First-principles data

Calculations on CoPb2TeO6 [Fm-3m] with DFT (PBE) (remark: not the ground state) yield a spin polarization P close to the Fermi level of -97.81 % and a highest spin moment of any atom of 2.475 μB. As measured, CoPb2TeO6 (P21/c) has an ordered moment of 2.43 μB (for Co, at 5 K, by neutron diffraction, on a powder).